TlCrS2 (R3m): theory against experiment

Volume: calculated: r2SCAN+rVV10 20.36 Å³/atom; DFT (r2SCAN) 20.73 Å³/atom; DFT (PBE) 22.05 Å³/atom; MACE-MPA-0 (machine-learned potential) 22.77 Å³/atom; HSE06+D3 20.14 Å³/atom; PW91 22.27 Å³/atom | experiment: 19.80 Å³/atom (diffraction)
Lattice constant c: calculated: DFT (PBE) 24.16 Å | experiment: 21.92 Å (diffraction)
Lattice constant a: calculated: DFT (PBE) 3.556 Å | experiment: 3.538 Å (diffraction)